{"formula": "Cl2K5PS4", "sg": "Amm2", "xc": "GGA-PBEsol", "volume per atom [Å³ per atom]": 30.0}
{"formula": "BaO6SrZr2", "sg": "Cmcm", "case": "ε_biax = -1.6% in the (001) plane", "xc": "GGA-PBE", "volume per atom [Å³ per atom]": 14.4}
{"formula": "PtIrGe2", "sg": "Pmc21", "xc": "PET-OMat-S (machine-learned potential)", "volume per atom [Å³ per atom]": 16.4}
{"formula": "NbO5Ta", "sg": "Pm", "case": "4.5 GPa", "xc": "r2SCAN meta-GGA", "volume per atom [Å³ per atom]": 13.6}
{"formula": "Pb5S3Te2", "sg": "R-3m", "case": "-1.6% biaxial strain in the (0001) plane", "xc": "GGA-PBEsol", "volume per atom [Å³ per atom]": 28.1}
{"formula": "Ag6Cu8NiPt", "sg": "Pm", "case": "ε_biax = +2.4% in the (010) plane", "xc": "EAM (force field)", "volume per atom [Å³ per atom]": 14.5}
{"formula": "α-B6O", "case": "uniaxial [1-100] strain of +1.6%", "xc": "PBEsol+D3(BJ)", "volume per atom [Å³ per atom]": 7.3, "expt.": "unstrained B6O (R-3m): volume = 7.37 Å³/atom (diffraction)"}
{"formula": "Y2MnCoO6", "sg": "P-6m2", "case": "+2% biaxial strain in the (11-20) plane", "xc": "SevenNet-l3i5 (machine-learned potential)", "remark": "not the ground state", "volume per atom [Å³ per atom]": 13.1}